Relaxed structures from a DFT study of Se on F's site in AlF3 (R-3c)

They can include metastable forms and reference structures, such as a clean host or a free molecule. Learned potentials proposed many of the starting structures, and made any amorphous part.

A periodic cell (Al38F113Se, charge +3), relaxed in r2SCAN with forces of up to 0.22 eV/Å left:
152
Lattice="0 0 -12.4844 7.326 9.8692 4.1615 12.21 -1.4099 -4.1615" pbc="T T T"
F 12.637 -0.052 -15.643
Al 12.172 1.387 -14.597
F 6.312 0.298 -13.565
F 11.193 0.309 -13.553
F 13.636 0.974 -13.569
F 8.751 1.091 -13.542
F 11.823 2.773 -13.518
F 16.159 5.332 -13.507
Al 9.744 0.026 -12.501
Al 4.963 0.144 -12.46
Al 12.239 4.192 -12.494
F 3.404 -0.238 -11.576
F 8.31 -0.3 -11.453
F 10.209 1.421 -11.468
F 8.344 3.174 -11.456
F 12.681 5.621 -11.471
F 10.781 -1.014 -11.442
F 5.355 1.483 -11.416
F 3.471 3.144 -11.407
F 13.255 3.146 -11.429
F 10.809 3.887 -11.439
F 5.908 3.957 -11.405
F 15.684 3.977 -11.396
F 15.62 7.364 -11.404
F 18.023 8.138 -11.413
Al 12.209 6.986 -10.469
Al 12.15 -1.36 -10.373
Al 9.78 2.816 -10.43
Al 4.914 2.894 -10.374
Al 17.033 7.042 -10.357
Al 14.667 2.941 -10.326
F 6.87 0.036 -9.387
F 11.834 0.053 -9.375
F 3.845 1.764 -9.373
F 8.766 1.759 -9.389
F 9.303 4.266 -9.407
F 11.174 5.914 -9.441
F 13.674 1.791 -9.33
F 6.305 2.513 -9.325
F 11.199 2.517 -9.343
F 4.468 4.269 -9.32
F 14.155 4.309 -9.332
F 6.407 6.047 -9.318
F 16.029 5.983 -9.326
F 13.538 6.78 -9.296
F 8.907 7.069 -9.321
F 11.41 8.434 -9.314
F 16.646 8.455 -9.327
Al 7.351 1.425 -8.34
Al 12.225 1.446 -8.301
Al 9.848 5.508 -8.299
Al 4.924 5.678 -8.285
Al 14.609 5.679 -8.267
Al 9.765 8.472 -8.343
Al 2.498 1.681 -8.244
F 10.28 7.05 -7.427
F 8.281 8.743 -7.419
F 8.333 0.328 -7.31
F 3.512 0.449 -7.342
F 1.095 1.027 -7.336
F 5.931 1.073 -7.273
F 10.786 1.074 -7.297
F 7.795 2.832 -7.305
F 10.811 4.504 -7.255
F 5.934 4.587 -7.29
F 8.379 5.344 -7.313
F 15.041 7.091 -7.268
F 13.165 8.831 -7.309
F 13.222 0.308 -7.24
F 12.68 2.809 -7.24
F 2.952 2.956 -7.212
F 15.617 4.571 -7.248
F 13.196 5.317 -7.233
F 5.33 7.082 -7.246
Al 9.755 0.006 -6.272
Al 7.36 4.218 -6.269
Al 14.64 8.505 -6.25
Al 4.976 0.027 -6.199
Al 12.249 4.202 -6.191
F 11.249 -0.305 -5.25
F 6.352 -0.344 -5.173
F 9.345 1.411 -5.23
F 4.481 1.454 -5.231
F 6.342 3.175 -5.216
F 11.223 3.154 -5.168
F 8.788 3.913 -5.232
F 13.669 3.863 -5.159
F 3.899 3.986 -5.159
F 6.92 5.633 -5.225
F 16.615 5.637 -5.182
F 11.816 5.653 -5.197
F 8.725 7.441 -5.178
F 13.606 7.438 -5.209
F 18.493 7.405 -5.222
F 6.277 8.091 -5.182
F 16.052 8.146 -5.2
F 11.185 8.174 -5.151
Se 9.694 8.709 -4.271
Al 9.759 2.807 -4.181
Al 4.918 2.871 -4.173
Al 17.048 7.063 -4.173
Al 14.662 2.788 -4.122
Al 7.174 6.965 -4.123
Al 12.329 6.957 -4.09
F 2.875 0.014 -3.17
F 3.457 2.533 -3.163
F 8.318 2.491 -3.155
F 7.646 8.499 -3.191
F 7.757 -0.001 -3.114
F 10.758 1.712 -3.143
F 5.886 1.762 -3.131
F 13.223 2.432 -3.113
F 10.16 4.194 -3.109
F 15.122 4.193 -3.082
F 5.328 4.254 -3.1
F 13.306 5.916 -3.098
F 8.344 6.038 -3.132
F 10.888 6.579 -3.106
F 5.819 6.714 -3.071
F 15.66 6.721 -3.095
F 12.605 8.454 -3.108
F 17.52 8.459 -3.132
Al 2.511 1.452 -2.151
Al 7.331 1.432 -2.106
Al 9.781 5.593 -2.068
Al 4.827 5.619 -2.029
Al 14.717 5.612 -2.033
F 3.952 1.096 -1.115
F 9.387 7.059 -1.091
F 11.189 8.856 -1.094
F 8.744 9.512 -1.114
F 1.654 0.04 -1.002
F 2.032 2.719 -0.988
F 6.885 2.816 -1.027
F 3.863 4.505 -1.025
F 13.691 4.536 -1.019
F 8.732 4.59 -1.04
F 6.293 5.321 -1.003
F 11.209 5.253 -1.029
F 14.242 7.037 -1.008
F 16.117 8.796 -1.02
Al 9.772 8.466 -0.057
Al 7.323 4.244 0.01
Al 14.673 8.449 0.027
Al 19.369 8.466 0.018
F 5.867 7.378 0.995
F 10.78 7.393 0.999
F 8.331 8.149 0.993
F 7.801 5.672 1.087
F 13.187 8.153 1.091
Al 7.273 7.1 2.01
F 6.845 8.525 3.044

A periodic cell (Al16F47Se, charge +2, atomic moments summing to 0.7 μB), relaxed in r2SCAN with forces of up to 0.15 eV/Å left:
64
Lattice="-4.884 -8.4593 0 -9.768 0 0 -4.884 -2.8198 -8.323" pbc="T T T"
Al -14.587 -11.126 -8.265
Al -7.356 -7.019 -8.301
Al -9.92 -11.202 -8.224
Al -12.197 -7.133 -8.217
Al -12.226 -4.175 -8.228
F -11.7 -5.609 -7.356
F -11.244 -3.01 -7.368
F -16.102 -8.103 -7.294
F -8.776 -7.384 -7.257
F -13.68 -7.319 -7.26
F -6.982 -5.584 -7.29
F -13.709 -3.888 -7.34
F -8.844 -3.866 -7.278
F -9.332 -9.857 -7.243
F -14.174 -9.778 -7.245
F -11.212 -8.157 -7.22
F -6.424 -3.074 -7.221
Al -14.717 -8.413 -6.2
Al -9.77 -8.413 -6.182
Al -7.393 -4.203 -6.208
F -13.515 -5.646 -5.309
F -15.733 -9.598 -5.223
F -10.8 -9.488 -5.173
F -8.361 -8.821 -5.154
F -13.293 -8.728 -5.151
F -10.179 -6.949 -5.189
F -5.982 -4.573 -5.186
F -7.827 -2.777 -5.18
F -15.358 -7.17 -5.095
F -8.339 -5.279 -5.149
F -10.528 -4.212 -5.069
Se -12.302 -3.859 -4.585
Al -12.254 -9.822 -4.177
Al -5.037 -5.751 -4.168
Al -7.319 -9.719 -4.061
Al -9.689 -5.604 -4.071
F -4.554 -4.209 -3.22
F -11.798 -8.424 -3.113
F -6.873 -8.357 -3.062
F -8.765 -6.721 -3.06
F -11.148 -5.96 -3.114
F -6.366 -2.446 -3.108
F -8.76 -1.691 -3.063
F -3.915 -1.715 -3.051
F -13.718 -6.726 -2.997
F -6.397 -5.888 -3.038
F -11.167 -2.287 -2.995
F -9.284 -4.192 -2.936
Al -12.179 -7.001 -2.11
Al -4.964 -2.861 -2.1
Al -7.345 -6.991 -2.018
Al -9.768 -2.725 -2.013
F -10.714 -7.352 -1.079
F -5.97 -3.942 -1.064
F -8.315 -8.152 -1.016
F -5.879 -7.282 -0.992
F -12.619 -5.653 -1.02
F -7.85 -5.602 -0.978
F -10.77 -3.787 -0.981
F -3.561 -3.163 -1.038
F -10.226 -1.296 -1.001
F -13.013 -8.364 -0.919
F -8.214 -2.79 -0.888
F -5.692 -1.424 -0.933

A periodic cell (Al16F47Se, charge +5), relaxed in r2SCAN with forces of up to 0.30 eV/Å left:
64
Lattice="-4.884 -8.4593 0 -9.768 0 0 -4.884 -2.8198 -8.323" pbc="T T T"
Al -14.626 -11.146 -8.252
Al -7.359 -7.008 -8.281
Al -12.248 -4.238 -8.269
Al -9.931 -11.232 -8.195
Al -12.168 -7.14 -8.212
F -11.663 -5.62 -7.374
F -6.919 -5.544 -7.352
F -11.316 -3.025 -7.384
F -14.219 -9.779 -7.271
F -16.092 -8.069 -7.29
F -13.711 -3.951 -7.303
F -9.283 -9.905 -7.182
F -11.189 -8.156 -7.212
F -8.781 -7.352 -7.223
F -13.638 -7.261 -7.204
F -8.874 -3.869 -7.227
F -6.439 -3.033 -7.225
Al -7.336 -4.189 -6.263
Al -14.692 -8.415 -6.243
Al -9.769 -8.427 -6.188
F -15.813 -9.559 -5.217
F -13.312 -8.784 -5.17
F -13.053 -5.536 -5.208
F -8.169 -5.37 -5.216
F -5.816 -4.595 -5.219
F -10.715 -4.429 -5.249
F -10.785 -9.459 -5.145
F -8.368 -8.68 -5.083
F -15.203 -7.101 -5.117
F -10.233 -6.911 -5.059
F -7.766 -2.856 -5.138
Se -12.27 -4.168 -4.492
Al -12.251 -9.837 -4.197
Al -5.172 -5.766 -4.058
Al -9.407 -5.691 -4.121
Al -7.298 -9.491 -3.99
F -4.296 -4.256 -3.302
F -11.287 -2.538 -3.268
F -11.66 -5.174 -3.226
F -11.876 -8.338 -3.134
F -9.343 -4.255 -3.077
F -6.3 -2.437 -3.128
F -3.828 -1.768 -3.145
F -8.8 -1.741 -3.103
F -8.803 -6.792 -2.956
F -13.776 -6.707 -3.003
F -6.504 -5.822 -2.975
F -6.738 -8.295 -2.931
Al -4.95 -2.794 -2.056
Al -9.793 -2.749 -2.042
Al -12.374 -7.148 -1.937
Al -7.351 -6.98 -1.859
F -10.78 -7.337 -1.132
F -5.951 -3.954 -1.116
F -10.797 -3.826 -1.067
F -3.537 -3.162 -1.069
F -10.291 -1.312 -1.064
F -8.33 -8.19 -0.983
F -12.669 -5.685 -1.004
F -5.681 -1.407 -0.951
F -13.102 -8.435 -0.91
F -5.844 -7.227 -0.922
F -7.911 -5.584 -0.931
F -8.227 -2.803 -0.925

A periodic cell (Al16F47Se, charge +4, net moment 1 μB), relaxed in HSE06 with forces of up to 0.15 eV/Å left:
64
Lattice="-4.884 -8.4593 0 -9.768 0 0 -4.884 -2.8198 -8.323" pbc="T T T"
Al -7.363 -7.014 -8.301
Al -12.243 -4.173 -8.305
Al -9.931 -11.23 -8.218
Al -14.608 -11.135 -8.236
Al -12.18 -7.108 -8.218
F -11.699 -5.578 -7.396
F -13.707 -3.932 -7.354
F -11.29 -3.024 -7.376
F -16.06 -8.045 -7.302
F -8.782 -7.415 -7.287
F -7.006 -5.591 -7.281
F -9.308 -9.915 -7.197
F -14.198 -9.771 -7.249
F -11.206 -8.147 -7.235
F -13.635 -7.24 -7.2
F -8.884 -3.865 -7.226
F -6.419 -3.127 -7.228
Al -14.678 -8.394 -6.237
Al -9.773 -8.44 -6.215
Al -7.395 -4.218 -6.209
F -15.793 -9.52 -5.225
F -10.787 -9.482 -5.175
F -13.291 -8.754 -5.172
F -10.17 -6.981 -5.173
F -5.904 -4.633 -5.188
F -10.842 -4.449 -5.165
F -7.774 -2.814 -5.168
F -8.354 -8.739 -5.129
F -15.184 -7.085 -5.107
F -13.149 -5.402 -5.14
F -8.355 -5.276 -5.119
Se -12.343 -4.058 -4.418
Al -12.242 -9.83 -4.202
Al -7.287 -9.478 -4.004
Al -5.151 -5.754 -4.039
Al -9.62 -5.743 -4.027
F -11.244 -2.436 -3.258
F -11.233 -5.921 -3.182
F -4.449 -4.22 -3.235
F -3.817 -1.772 -3.16
F -11.839 -8.414 -3.122
F -6.309 -2.435 -3.132
F -8.789 -1.732 -3.123
F -8.765 -6.818 -2.984
F -13.732 -6.677 -3.022
F -6.477 -5.835 -2.953
F -9.389 -4.226 -3.036
F -6.746 -8.287 -2.94
Al -12.195 -7.034 -2.072
Al -4.966 -2.809 -2.068
Al -9.784 -2.731 -2.064
Al -7.36 -6.964 -1.868
F -10.712 -7.354 -1.093
F -5.973 -3.939 -1.104
F -10.818 -3.75 -1.055
F -3.558 -3.144 -1.064
F -10.264 -1.276 -1.1
F -8.31 -8.182 -0.964
F -12.605 -5.645 -1.044
F -5.671 -1.412 -0.957
F -13.036 -8.364 -0.938
F -5.876 -7.223 -0.906
F -7.922 -5.565 -0.937
F -8.23 -2.781 -0.94

A periodic cell (Al16F47Se, charge +3), relaxed in HSE06 with forces of up to 0.15 eV/Å left:
64
Lattice="-4.884 -8.4593 0 -9.768 0 0 -4.884 -2.8198 -8.323" pbc="T T T"
Al -7.363 -7.021 -8.308
Al -9.939 -11.231 -8.235
Al -14.596 -11.127 -8.237
Al -12.186 -7.121 -8.226
Al -12.238 -4.175 -8.244
F -11.71 -5.603 -7.375
F -13.731 -3.927 -7.361
F -11.264 -3.028 -7.355
F -16.064 -8.048 -7.294
F -8.781 -7.431 -7.295
F -7.013 -5.593 -7.29
F -8.866 -3.862 -7.253
F -9.333 -9.908 -7.23
F -14.185 -9.766 -7.246
F -11.216 -8.169 -7.246
F -13.645 -7.265 -7.229
F -6.435 -3.116 -7.244
Al -14.68 -8.392 -6.226
Al -9.782 -8.449 -6.221
Al -7.398 -4.216 -6.214
F -15.764 -9.514 -5.227
F -10.796 -9.495 -5.178
F -8.368 -8.801 -5.163
F -13.28 -8.748 -5.171
F -10.162 -7.002 -5.208
F -5.945 -4.609 -5.204
F -7.791 -2.801 -5.18
F -15.157 -7.065 -5.129
F -13.264 -5.282 -5.125
F -8.373 -5.261 -5.148
F -10.803 -4.477 -5.104
Se -12.318 -3.973 -4.28
Al -12.249 -9.833 -4.194
Al -7.31 -9.571 -4.051
Al -9.675 -5.701 -4.075
Al -5.063 -5.702 -4.097
F -4.583 -4.171 -3.194
F -11.189 -2.351 -3.172
F -11.845 -8.451 -3.099
F -8.727 -6.769 -3.062
F -11.117 -6.068 -3.115
F -6.346 -2.423 -3.11
F -8.783 -1.726 -3.111
F -3.845 -1.734 -3.081
F -6.796 -8.323 -3.008
F -13.693 -6.661 -3.025
F -6.41 -5.872 -3.007
F -9.368 -4.214 -3.011
Al -12.179 -7.035 -2.083
Al -4.983 -2.805 -2.059
Al -9.77 -2.738 -2.051
Al -7.348 -6.97 -1.955
F -10.722 -7.377 -1.058
F -5.981 -3.933 -1.079
F -10.256 -1.285 -1.085
F -8.321 -8.15 -0.997
F -5.881 -7.255 -0.958
F -12.592 -5.657 -1.032
F -7.89 -5.574 -0.976
F -10.806 -3.753 -1.031
F -3.569 -3.156 -1.047
F -13.032 -8.372 -0.918
F -8.227 -2.786 -0.923
F -5.681 -1.419 -0.933

A periodic cell (Al16F47Se, charge +2, net moment 1 μB), relaxed in HSE06:
64
Lattice="-4.884 -8.4593 0 -9.768 0 0 -4.884 -2.8198 -8.323" pbc="T T T"
Al -14.633 -11.249 -8.314
F -11.102 -8.186 -7.389
F -11.586 -5.753 -7.365
F -13.542 -4.007 -7.4
F -14.193 -9.877 -7.281
F -16.027 -8.114 -7.329
F -8.708 -7.473 -7.279
F -6.953 -5.652 -7.318
F -8.743 -3.859 -7.299
F -6.231 -3.245 -7.261
F -13.551 -7.4 -7.234
F -11.193 -3.164 -7.205
F -9.231 -10.079 -6.963
Al -12.089 -4.439 -6.386
Al -14.638 -8.488 -6.281
Al -7.356 -4.255 -6.261
Al -9.78 -8.349 -6.21
F -15.76 -9.583 -5.277
F -13.24 -5.384 -5.335
F -10.85 -9.339 -5.191
F -13.294 -8.836 -5.163
F -15.117 -7.16 -5.174
F -10.216 -6.952 -5.236
F -8.407 -5.259 -5.237
F -5.964 -4.764 -5.211
F -7.635 -2.821 -5.201
Se -4.159 -2.833 -5.178
F -8.35 -8.738 -5.078
F -10.879 -4.526 -5.126
Al -14.667 -5.774 -4.208
Al -12.24 -9.844 -4.145
Al -9.753 -5.619 -4.126
Al -7.202 -9.659 -4.015
F -4.323 -4.002 -3.473
F -8.662 -6.702 -3.172
F -11.196 -2.472 -3.187
F -11.836 -8.453 -3.081
F -13.59 -6.628 -3.131
F -11.143 -5.997 -3.081
F -9.319 -4.226 -3.119
F -6.225 -2.398 -3.141
F -8.743 -1.785 -3.109
F -6.699 -8.343 -3.04
F -6.209 -5.91 -3.015
F -3.775 -1.623 -2.99
Al -12.183 -7.036 -2.058
Al -9.748 -2.845 -2.084
Al -7.298 -6.991 -2.026
Al -4.893 -2.737 -2.009
F -5.893 -3.947 -1.185
F -8.331 -8.113 -1.072
F -10.786 -3.876 -1.077
F -3.485 -3.217 -1.074
F -10.21 -1.409 -1.101
F -13.25 -8.058 -1.007
F -10.788 -7.396 -0.996
F -12.631 -5.635 -1.047
F -7.818 -5.637 -1.044
F -8.327 -3.164 -1.01
F -5.341 -1.399 -0.972
F -5.896 -7.329 -0.9
Al -7.299 -4.288 -0.054
Al -9.772 -0.063 -0.056
Al -12.184 -4.245 -0.022

A periodic cell (Al16F47Se, charge +1), relaxed in HSE06 with forces of up to 0.13 eV/Å left:
64
Lattice="-4.884 -8.4593 0 -9.768 0 0 -4.884 -2.8198 -8.323" pbc="T T T"
Al -14.658 -11.264 -8.287
F -13.55 -4.096 -7.553
F -11.097 -8.177 -7.392
F -11.632 -5.74 -7.352
F -16.04 -8.117 -7.325
F -13.572 -7.438 -7.253
F -8.721 -7.445 -7.297
F -6.931 -5.652 -7.303
F -8.723 -3.859 -7.294
F -14.23 -9.892 -7.247
F -11.209 -3.179 -7.204
F -6.216 -3.235 -7.246
F -9.173 -10.04 -7.033
Al -12.2 -4.42 -6.358
Al -14.664 -8.492 -6.25
Al -9.758 -8.38 -6.217
Al -7.329 -4.249 -6.249
F -15.779 -9.556 -5.25
F -13.24 -5.555 -5.349
F -10.844 -9.379 -5.224
F -13.293 -8.833 -5.155
F -15.149 -7.153 -5.166
F -10.233 -6.969 -5.247
F -8.399 -5.261 -5.241
F -5.952 -4.725 -5.183
F -10.893 -4.569 -5.152
Se -3.888 -2.856 -5.156
F -7.652 -2.822 -5.2
F -8.348 -8.594 -5.081
Al -12.212 -9.849 -4.158
Al -14.646 -5.757 -4.218
Al -9.772 -5.621 -4.156
Al -7.316 -9.692 -4.033
F -4.22 -4.006 -3.458
F -8.675 -6.671 -3.158
F -11.21 -2.453 -3.166
F -6.202 -2.408 -3.158
F -11.812 -8.454 -3.096
F -6.748 -8.355 -3.058
F -13.6 -6.643 -3.118
F -11.148 -6.002 -3.083
F -9.358 -4.214 -3.146
F -8.717 -1.788 -3.111
F -6.195 -5.915 -3.018
F -3.792 -1.509 -2.819
Al -12.184 -7.041 -2.064
Al -9.768 -2.826 -2.101
Al -7.295 -7.005 -2.034
Al -4.873 -2.709 -2.014
F -5.886 -3.924 -1.187
F -12.62 -5.633 -1.05
F -10.789 -3.871 -1.071
F -3.481 -3.213 -1.051
F -10.232 -1.388 -1.129
F -13.248 -8.063 -1.041
F -8.35 -8.076 -1.033
F -10.796 -7.401 -0.992
F -7.783 -5.633 -1.05
F -8.341 -3.193 -1.041
F -5.894 -7.35 -0.907
F -5.378 -1.415 -0.929
Al -7.298 -4.274 -0.047
Al -12.186 -4.241 -0.015
Al -9.748 -0.068 -0.037

A periodic cell (Al16F47Se, net moment 1 μB), relaxed in HSE06 with forces of up to 0.18 eV/Å left:
64
Lattice="-4.884 -8.4593 0 -9.768 0 0 -4.884 -2.8198 -8.323" pbc="T T T"
Al -9.764 -2.831 -8.306
F -13.568 -4.093 -7.573
F -14.249 -9.882 -7.262
F -9.302 -9.852 -7.306
F -11.167 -8.15 -7.344
F -16.06 -8.112 -7.297
F -13.615 -7.414 -7.269
F -8.744 -7.378 -7.305
F -11.678 -5.732 -7.333
F -6.892 -5.65 -7.287
F -8.699 -3.861 -7.286
F -11.178 -3.207 -7.264
F -6.22 -3.215 -7.254
Al -9.75 -8.406 -6.254
Al -12.2 -4.391 -6.345
Al -14.656 -8.47 -6.232
Al -7.296 -4.247 -6.239
F -13.21 -5.548 -5.28
F -15.705 -9.515 -5.207
F -10.801 -9.422 -5.228
F -13.243 -8.827 -5.186
F -15.111 -7.108 -5.159
F -10.23 -6.993 -5.247
F -8.359 -5.276 -5.22
F -5.918 -4.68 -5.177
F -10.82 -4.586 -5.198
F -7.661 -2.821 -5.204
Se -3.678 -2.819 -5.201
F -8.327 -8.553 -5.125
Al -12.18 -9.856 -4.167
Al -14.633 -5.696 -4.15
Al -9.772 -5.633 -4.173
Al -7.317 -9.711 -4.06
F -6.22 -2.428 -3.151
F -11.78 -8.454 -3.118
F -6.793 -8.372 -3.072
F -13.629 -6.725 -3.1
F -8.731 -6.69 -3.137
F -11.178 -5.99 -3.109
F -6.282 -5.953 -3.061
F -4.419 -4.25 -3.098
F -9.364 -4.222 -3.142
F -11.178 -2.436 -3.142
F -8.7 -1.783 -3.122
F -3.8 -1.55 -2.833
Al -12.187 -7.049 -2.077
Al -9.764 -2.813 -2.101
Al -7.321 -7.015 -2.049
Al -4.857 -2.796 -2.047
F -13.222 -8.097 -1.066
F -10.776 -3.87 -1.056
F -5.914 -3.914 -1.109
F -8.346 -3.192 -1.051
F -10.222 -1.374 -1.128
F -8.347 -8.09 -1.031
F -10.778 -7.412 -1.025
F -5.914 -7.368 -0.974
F -12.597 -5.641 -1.041
F -7.798 -5.641 -1.042
F -3.454 -3.185 -1.015
F -5.34 -1.449 -0.955
Al -7.321 -4.268 -0.034
Al -12.186 -4.233 -0.005
Al -9.741 -0.027 -0.035

A periodic cell (Al16F47Se, charge -1), relaxed in HSE06 with forces of up to 0.17 eV/Å left:
64
Lattice="-4.884 -8.4593 0 -9.768 0 0 -4.884 -2.8198 -8.323" pbc="T T T"
Al -9.768 -2.84 -8.306
F -13.59 -4.146 -7.603
F -9.36 -9.749 -7.446
F -14.252 -9.884 -7.262
F -16.069 -8.112 -7.295
F -11.175 -8.11 -7.305
F -13.631 -7.428 -7.289
F -8.746 -7.343 -7.308
F -11.713 -5.701 -7.308
F -6.882 -5.644 -7.291
F -8.691 -3.865 -7.285
F -11.166 -3.218 -7.282
F -6.232 -3.204 -7.258
Al -12.244 -4.341 -6.297
Al -14.662 -8.47 -6.225
Al -9.714 -8.431 -6.25
Al -7.286 -4.246 -6.236
F -13.187 -5.632 -5.278
F -15.681 -9.512 -5.197
F -10.813 -9.407 -5.229
F -13.237 -8.827 -5.186
F -15.108 -7.104 -5.165
F -10.226 -6.996 -5.243
F -8.353 -5.276 -5.219
F -5.928 -4.694 -5.177
F -10.796 -4.588 -5.208
F -7.665 -2.821 -5.204
Se -3.704 -2.821 -5.202
F -8.304 -8.469 -5.126
Al -12.17 -9.858 -4.17
Al -14.598 -5.671 -4.155
Al -9.779 -5.633 -4.181
Al -7.361 -9.761 -4.108
F -11.768 -8.461 -3.113
F -6.828 -8.401 -3.097
F -13.631 -6.762 -3.096
F -8.748 -6.675 -3.118
F -11.187 -5.991 -3.111
F -6.292 -5.994 -3.101
F -9.368 -4.221 -3.143
F -11.165 -2.424 -3.125
F -6.231 -2.44 -3.149
F -8.691 -1.78 -3.122
F -4.476 -4.355 -2.96
F -3.821 -1.497 -2.801
Al -12.189 -7.054 -2.076
Al -7.312 -7.037 -2.068
Al -9.768 -2.803 -2.1
Al -4.832 -2.799 -2.083
F -13.197 -8.115 -1.058
F -5.908 -3.865 -1.066
F -8.347 -3.205 -1.065
F -10.214 -1.372 -1.123
F -8.347 -8.076 -1.016
F -10.77 -7.406 -1.033
F -5.908 -7.417 -1.017
F -12.59 -5.641 -1.041
F -7.74 -5.641 -1.041
F -10.769 -3.875 -1.049
F -3.43 -3.167 -1.022
F -5.332 -1.45 -0.96
Al -12.189 -4.229 -0.006
Al -7.311 -4.246 -0.015
Al -9.716 -0.025 0.001

A periodic cell (Al16F47Se, charge +4, net moment 1 μB), relaxed in DD-RSH-CAM with forces of up to 0.21 eV/Å left:
64
Lattice="-4.884 -8.4593 0 -9.768 0 0 -4.884 -2.8198 -8.323" pbc="T T T"
Al -7.355 -7.016 -8.302
Al -14.634 -11.12 -8.234
Al -12.155 -7.096 -8.218
Al -5.051 -2.802 -8.224
F -11.735 -5.561 -7.451
F -13.681 -3.916 -7.421
F -11.29 -3.065 -7.436
F -14.336 -9.743 -7.265
F -11.108 -8.043 -7.255
F -15.983 -7.902 -7.284
F -8.686 -7.556 -7.272
F -7.163 -5.595 -7.271
F -9.405 -9.953 -7.192
F -13.553 -7.304 -7.178
F -8.869 -3.765 -7.204
F -6.377 -3.255 -7.247
Al -9.754 -8.462 -6.213
Al -14.668 -8.372 -6.224
Al -7.417 -4.221 -6.205
F -15.832 -9.392 -5.203
F -10.848 -9.386 -5.195
F -13.335 -8.86 -5.189
F -10.024 -6.993 -5.166
F -5.98 -4.735 -5.175
F -10.91 -4.483 -5.159
F -7.655 -2.808 -5.185
F -8.419 -8.9 -5.1
F -15.043 -7.071 -5.067
F -13.163 -5.333 -5.129
F -8.428 -5.16 -5.086
Se -12.342 -4.074 -4.43
Al -12.237 -9.832 -4.21
Al -7.288 -9.488 -3.974
Al -9.614 -5.752 -4.002
Al -5.162 -5.743 -4.003
F -4.53 -4.201 -3.266
F -11.183 -2.363 -3.277
F -11.204 -6.002 -3.223
F -6.245 -2.341 -3.154
F -11.942 -8.41 -3.145
F -8.731 -1.829 -3.142
F -3.752 -1.83 -3.082
F -13.687 -6.574 -2.996
F -9.501 -4.237 -3.015
F -6.85 -8.285 -2.915
F -8.729 -6.733 -2.942
F -6.436 -5.908 -2.91
Al -12.176 -7.038 -2.088
Al -4.972 -2.819 -2.077
Al -9.79 -2.715 -2.078
Al -7.363 -6.968 -1.834
F -10.195 -1.245 -1.151
F -10.722 -7.433 -1.142
F -6.037 -3.887 -1.149
F -3.627 -3.261 -1.054
F -13.011 -8.352 -0.95
F -12.468 -5.654 -1.041
F -10.873 -3.634 -1.05
F -5.663 -1.439 -0.958
F -8.349 -8.112 -0.929
F -5.917 -7.299 -0.888
F -7.843 -5.57 -0.902
F -8.259 -2.776 -0.946
Al -7.36 -1.357 -0.048

A periodic cell (Al16F47Se, charge +3), relaxed in DD-RSH-CAM with forces of up to 0.14 eV/Å left:
64
Lattice="-4.884 -8.4593 0 -9.768 0 0 -4.884 -2.8198 -8.323" pbc="T T T"
Al -7.357 -7.019 -8.307
Al -12.242 -4.172 -8.307
Al -14.622 -11.121 -8.246
Al -12.169 -7.099 -8.234
Al -5.048 -2.801 -8.247
F -11.751 -5.577 -7.427
F -13.7 -3.915 -7.415
F -11.265 -3.067 -7.411
F -14.323 -9.746 -7.267
F -11.123 -8.052 -7.265
F -15.993 -7.912 -7.278
F -8.69 -7.561 -7.279
F -7.157 -5.599 -7.276
F -6.38 -3.245 -7.265
F -9.433 -9.937 -7.227
F -13.565 -7.331 -7.207
F -8.838 -3.759 -7.239
Al -9.763 -8.465 -6.219
Al -14.673 -8.377 -6.218
Al -7.407 -4.219 -6.21
F -15.82 -9.399 -5.217
F -10.861 -9.387 -5.197
F -13.332 -8.859 -5.187
F -10.014 -7.008 -5.202
F -6.002 -4.718 -5.198
F -7.657 -2.797 -5.194
F -8.433 -8.954 -5.134
F -15.016 -7.059 -5.093
F -13.28 -5.208 -5.069
F -8.442 -5.139 -5.12
F -10.878 -4.56 -5.068
Se -12.318 -3.979 -4.278
Al -12.244 -9.833 -4.199
Al -9.674 -5.702 -4.059
Al -5.062 -5.692 -4.065
Al -7.309 -9.585 -4.023
F -11.106 -6.136 -3.157
F -4.644 -4.159 -3.21
F -11.144 -2.309 -3.203
F -11.962 -8.437 -3.121
F -6.269 -2.32 -3.131
F -8.723 -1.835 -3.13
F -6.909 -8.323 -2.988
F -8.689 -6.665 -3.028
F -13.651 -6.567 -2.993
F -6.358 -5.953 -2.974
F -9.48 -4.227 -2.989
F -3.779 -1.805 -3.028
Al -12.167 -7.033 -2.092
Al -4.981 -2.816 -2.068
Al -9.785 -2.726 -2.066
Al -7.35 -6.969 -1.93
F -10.74 -7.45 -1.105
F -6.042 -3.875 -1.124
F -10.186 -1.26 -1.134
F -8.363 -8.076 -0.976
F -12.464 -5.662 -1.023
F -7.806 -5.574 -0.952
F -10.86 -3.644 -1.022
F -3.634 -3.262 -1.032
F -13.013 -8.355 -0.922
F -5.924 -7.332 -0.943
F -8.264 -2.79 -0.926
F -5.667 -1.443 -0.933
